DFT results

formula  symmetry  method  result  experiment
rhombohedral silver tantalate  R3c  HSEsol  volume 12 Å³/atom  volume = 12.10 Å³/atom (diffraction)
cubic rubidium hexabromostannate  -  PBE0  volume 36 Å³/atom  -
tetragonal cesium superoxide  I4/mmm  LAK  local spin moment on O 0.33 μB  -
OsTe2  Pa-3  LAK  calculated minimum direct energy gap 0.39 eV  -